Crystal; Symmetry; Case; measured; Functional; Remark; Result
cubic GaMn2Mo; Fm-3m; -; -; BEEF-vdW; doubtful; formation energy per atom 0.01 eV per atom
monoclinic GaInS2Se; Cm; -; -; TASK; -; electron effective mass 0.28 m0
Bi2LaAlO6; P4/mmm; -; -; r2SCAN; -; formation energy per atom -1.76 eV per atom
monoclinic Co7Fe2Pt3; C2/m; -; -; PBEsol; -; net spin moment 1.52 μB per atom
monoclinic B3Nb2V2; C2/m; -; -; HSE06; -; calculated electronic band gap 0.00 eV
trigonal MoNbSe2Te2; P3m1; -; -; PBEsol+DMFT; -; "largest screened d-shell local moment in the paramagnetic phase 0.214 μB; maximum instantaneous local moment of a d shell 1.854 μB; quasiparticle mass enhancement factor m*/mb 1.147"
monoclinic Bi2GaMgMn4Pd8; C2/m; -; -; HISS; -; net spin moment 1.19 μB per atom
SrCuSeF; P4/nmm; -0.75% biaxial strain in the (001) plane; -; PBEsol; -; electron effective mass 0.24 m0
cubic HfSiO4 (hafnium(IV) silicate); F-43m; [110] axis strained uniaxially by -2.4%; unstrained HfSiO4 (I41/amd): highest zone-centre phonon 1018 cm⁻¹ (Raman spectroscopy); PBEsol; without LO-TO splitting; maximum zone-center phonon frequency (no LO-TO splitting) 1070 cm⁻¹
rhombohedral Mo2O6TiV; R3; [0001] axis strained uniaxially by +2%; -; r2SCAN; -; volume per atom 10.5 Å³ per atom
tetragonal Au2LaSi2; P4/nmm; -; -; r2SCAN; -; "DOS within ~0.2 eV of EF 0.282 states/eV per atom; Hill-averaged shear modulus GH 42.21 GPa; Hill Young's modulus EH 113.0 GPa; elastic tensor component C11 156.8 GPa; elastic tensor component C12 93.33 GPa; elastic tensor component C13 94.00 GPa"
L12 Fe3Ga; -; [111] axis strained uniaxially by +1.5%; -; LDA; -; net spin moment 1.62 μB per atom
tetragonal Co2NbPt; P4/mmm; -; -; r2SCAN; -; net spin moment 0.23 μB per atom
hexagonal Fe6Ge6U; P6/mmm; -; -; PBEsol; -; net spin moment 0.71 μB per atom
Sr2SnO4; Fddd; -; Sr2SnO4 (Cmce): optical gap 4.6 eV (roughly, at an unstated temperature, by optical absorption); HSE06; -; "calculated lowest direct band-gap energy E_dir 4.094 eV; median photon energy hν for optical transitions 10.38 eV"
orthorhombic Ca4F4STe; Cmmm; [010] axis strained uniaxially by -1.2%; -; r2SCAN; -; "median photon energy hν for optical transitions 6.370 eV; ΔE vs. the undeformed cell 0.993 meV/atom; tension-positive uniaxial stress -1.241 GPa"